- hexagonal zirconium oxide Zr3O [No. 182]: PBEsol volume 17.4 Å³/atom; vs experiment: Zr3O (R-3c): volume = 17.83 Å³/atom (diffraction)